Simulation summary

Q: What does r²SCAN give for W₂Rh₂CuAl₃ [P4mm]?
A: The phonon contribution to the basal-plane electrical resistivity at room temperature is 40.53 μΩ cm, the phonon resistivity ρ_ph parallel to c at room temperature is 104.5 μΩ cm, the λ is 0.388 and the electronic mean free path at room temperature is 4.006 nm.

Q: What does PBEsol+D3(BJ) give for Ag₄Br₂I₃Cl₃ [Cm] (remark: doubtful: it includes the strain energy of another functional's geometry)?
A: The mixing energy relative to Ag₂BrCl₃ and Ag₂BrI₃ in the Pm structure is -2.893 meV per atom.

Q: What does GGA-PBEsol give for HfZrRu2P2 [P-4m2] (remark: without LO-TO splitting)?
A: The maximum zone-center phonon frequency (no LO-TO splitting) is 271 cm-1.

Q: What does HSE give for brownmillerite Ba₂In₂O₅ ([100] axis strained uniaxially by +2.4%)?
A: The calculated band gap is 2.09 eV.
Measurements on Ba2In2O5 (Ima2) find an optical gap of 2.94 eV (at an unstated temperature, by diffuse reflectance spectroscopy, on a polycrystal).

Task: estimate the GGA-PBEsol result for TiSiO₄ [I4̄] (biaxially strained by +2% in the (001) plane).
Answer: lowest optical-branch frequency at the BZ center (negative for an imaginary mode) 56.57 cm-1

Task: estimate the r²SCAN result for CdHgZn3Se5 [R3m] (remark: doubtful: the k-mesh, or the interpolation on it, may be too coarse).
Answer: c-axis phonon thermal conductivity κ_ph at room temperature 0.616 W m⁻¹ K⁻¹

Task: estimate the r²SCAN result for MgHgZn₂S₄ [R3m].
Answer: calculated minimum direct energy gap 1.351 eV

Task: estimate the r²SCAN result for Th2NAsO [P3m1] (remark: without LO-TO splitting).
Answer: maximum zone-center phonon frequency (no LO-TO splitting) 490 cm-1

Q: What does GGA-PBEsol give for Cd₅SSe₂Te₂ [R3m]?
A: The C44 is 12.58 GPa, the ν_VRH is 0.361, the polycrystalline P-wave velocity is 3.456 km s⁻¹, the transverse elastic wave velocity in the polycrystal is 1.611 km s⁻¹ and the θ_D from the mean sound velocity is 174.4 K.

Task: estimate the r²SCAN result for GaAsO₄ [F4̄3m].
Answer: mass per unit volume 2.732 g/cm3, ⟨d_NN⟩ 1.680 Å, a 7.975 Å and average As-site bond length (4 nearest neighbors) 1.657 Å
When GaAsO4 (hexagonal, P3121) is measured, the density is 4.2 g/cm³.

Task: estimate the r2SCAN+D3(BJ) result for Li₂PtO₃ [C2/m] (at 5 gigapascals) (remark: without LO-TO splitting).
Answer: maximum zone-center phonon frequency (no LO-TO splitting) 632 cm-1

Q: What does GGA-PBEsol give for NiCu₂Sn₄ [C2/m] ([001] axis strained uniaxially by +1%)?
A: The V/N is 18.6 Å³/atom.